Computed values

NbS$_3$SeSn (Pm, #6); r2SCAN+rVV10; density: 4.654 g/cm³; mean distance to the nearest neighbour: 2.486 Å; lattice constant a: 5.893 Å; lattice constant b: 3.589 Å; lattice constant c: 6.525 Å; β of the conventional cell: 90.15 °
lead cadmium sulfide (Pb$_2$CdS$_3$) (I4/mmm, #139), +1.5% biaxial strain in the (110) plane; DSH; calculated band gap: 1.03 eV
Ta3V2Mo4 (P-3m1); MACE-MPA-0 (machine-learned potential); elastic constant C44: 104.3 GPa; Poisson's ratio (Hill average): 0.371; longitudinal speed of sound in a polycrystal: 5.514 km/s; transverse speed of sound in a polycrystal: 2.500 km/s; elastic Debye temperature: 332.4 K
PbGe2Si5 (Pmm2); r2SCAN+rVV10; formation energy: 0.18 eV/atom
ordered CdSe$_{0.25}$Te$_{0.75}$ (P3m1, #156), on the lattice of Cd4STe3; SevenNet-0 (machine-learned potential); shear modulus (Hill average): 8.56 GPa; Young's modulus (Hill average): 23.96 GPa; elastic constant C11: 50.12 GPa; elastic constant C12: 35.76 GPa; elastic constant C13: 32.12 GPa; elastic constant C33: 60.06 GPa
copper chromium selenide (Cu$_2$CrSe$_4$) (C2, #5); LDA; density of states within about 0.4 eV of the Fermi level: 0.458 states/eV per atom; largest spin moment on one atom: 0.001 μB
PdTe$_2$ (palladium ditelluride) (Pa$\bar{3}$, #205); PBEsol; longitudinal speed of sound in a polycrystal: 3.925 km/s; transverse speed of sound in a polycrystal: 1.829 km/s; elastic Debye temperature: 213.5 K [expt.: PdTe2 (CdI2-type 1T, P-3m1): Debye temperature 207 K (single crystal, calorimetric, specific heat)]
intermetallic CoCu$_3$Al$_6$ (P3m1, #156); SCAN; density of states within about 0.2 eV of the Fermi level: 0.180 states/eV per atom
potassium zirconium titanium oxide (K$_2$ZrTiO$_6$) (Cm, #8), +1.6% uniaxial strain along [100], other dimensions held; r2SCAN (remark: doubtful); hole mass (harmonic mean over directions): 4.608 m_e
intermetallic HoIr$_3$Cu$_2$ (P6/mmm, #191), on the lattice of HoCo3Cu2; HSE06; calculated band gap: 0.00 eV
cesium copper arsenide (CsCuAs) (C2/m, #12); r2SCAN+D3(BJ); formation energy: -0.34 eV/atom
vanadium titanium hafnium nitride (V$_2$Ti$_3$Hf$_2$N$_7$) (R3m, #160); PBEsol; formation energy: -1.65 eV/atom
MgHgZnTe3 (Imm2), +5.4% shear strain between [010] and [001]; MACE-MPA-0+D3(BJ) (machine-learned potential); energy relative to the unstrained cell: 6.188 meV/atom; shear stress: 1.134 GPa
C$_6$H$_8$N$_2$S$_2$ (P2$_1$/c, #14), at 4.5 GPa; HSE06+D3(BJ); calculated smallest direct gap: 2.137 eV
Cu$_6$O$_8$Si (Fm$\bar{3}$m, #225), at 6 GPa; PBEsol; density of states within about 0.4 eV of the Fermi level: 0.417 states/eV per atom
nickel palladium telluride (NiPd$_3$Te$_6$) (R3m, #160); LDA; density of states within about 0.2 eV of the Fermi level: 0.437 states/eV per atom
K$_2$ZnH$_4$ (potassium tetrahydridozincate) (I4/mmm, #139); LDA (remark: doubtful); hole mass (harmonic mean over directions): 0.392 m_e
FePtSi (P63/mmc), on the lattice of FeNiSi; rev-vdW-DF2; magnetic moment: 0.01 μB/atom
intermetallic GdNiBi$_2$ (P4/nmm, #129); r2SCAN; density of states within about 0.2 eV of the Fermi level: 0.602 states/eV per atom; spin polarisation near the Fermi level: -9.53 %; largest spin moment on one atom: 6.813 μB
intermetallic Sc$_2$AgZn (Cmcm, #63); HSE06; calculated band gap: 0.00 eV
titanium molybdenum ruthenium nitride (Ti$_2$MoRuN$_4$) (P$\bar{6}$m2, #187); r2SCAN-L; formation energy: -0.81 eV/atom
intermetallic La$_4$RuZn$_3$ (Pmm2, #25); SevenNet-l3i5 (machine-learned potential); formation energy: -0.32 eV/atom
intermetallic VCo$_5$Cu$_2$ (I4/mmm, #139); PBEsol (remark: doubtful); volume: 10.7 Å³/atom
A15 triniobium aluminide, at 3 GPa; r2SCAN; density of states within about 0.2 eV of the Fermi level: 1.457 states/eV per atom